First-principles data

Experiment gives In2S3 (SOL-A) a formation enthalpy of -85 kcal/mol (298 K). With r2SCAN+rVV10, we obtain for indium(III) sulfide (Fddd) a formation energy from the elements of -0.75 eV per atom.

As measured, LiMn2O4 (cubic spinel, Fd-3m) has a bulk modulus of 119 GPa (powder, 300 K, high-pressure synchrotron XRD). With r2SCAN+U, we obtain for lithium manganese oxide (P4_332) a bulk modulus K of 124 GPa.